At the PET-OMAD-S (machine-learned potential) level, monoclinic Sn2Cu3Ag3 in Pm, #6 (-0.75% strain applied along the [010] axis) shows a volume of 16.0 Å³ per atom. At the rigid-ion Morse (force field) level, trigonal ordered Mg0.5Zn0.5O in P-3m1, #164 (+1.2% strain applied along the [11-20] axis) shows a volume of 9.3 Å³ per atom. According to DFT-LDA, cubic ordered Si0.375Ge0.625 in P-43m, #215 (under biaxial strain of -1% in the (001) plane) has a volume of 20.6 Å³ per atom. According to WC, orthorhombic ZnMg3S3Se in Pmm2, #25 (under biaxial strain of -1% in the (001) plane) has a volume of 22.7 Å³ per atom. According to GGA-PBE, Al3As2Sb in I-4m2 has a volume of 25.6 Å³ per atom. According to GGA-PBEsol, tetragonal NiCoCaAs2 in I-4m2, #119 has a volume of 15.9 Å³ per atom. According to PET-OMAD-S (machine-learned potential), cubic PbInNb6 in Pm-3, #200 (under biaxial strain of +1.5% in the (001) plane) has a volume of 18.8 Å³ per atom. According to DFT-LDA, rhombohedral ZnSb2P2I2 in R3m, #160 has a volume of 28.1 Å³ per atom. At the GFN1-xTB (tight binding) level, trigonal Al3PAs2 in P3m1, #156 (under biaxial strain of -2.4% in the (0001) plane) shows a volume of 20.8 Å³ per atom. According to WC, trigonal ordered Ga0.25Al0.75N in P3m1, #156 has a volume of 10.8 Å³ per atom. At the Tersoff (force field) level, 2H-Si0.5Ge0.5 shows a volume of 21.3 Å³ per atom. At the GGA-PBEsol level, orthorhombic ordered In0.8Al0.2Sb in Imm2, #44 shows a volume of 33.5 Å³ per atom. At the GGA-PBEsol level, Sn4S2SeTe in Pmmm shows a volume of 26.3 Å³ per atom. At the non-SCC DFTB (tight binding) level, low quartz (silica) shows a volume of 12.3 Å³ per atom. As measured, it has a volume of 12.56 Å³/atom (diffraction). At the r²SCAN level, ThPt2Ge2 in P4/nmm (+2% biaxial strain in the (001) plane) shows a volume of 19.4 Å³ per atom. According to GGA-PBEsol, Pb2BiVO6 in Amm2 has a volume of 16.7 Å³ per atom. Experimentally, Pb2BiVO6 (Pc) has a volume of 16.36 Å³/atom (diffraction).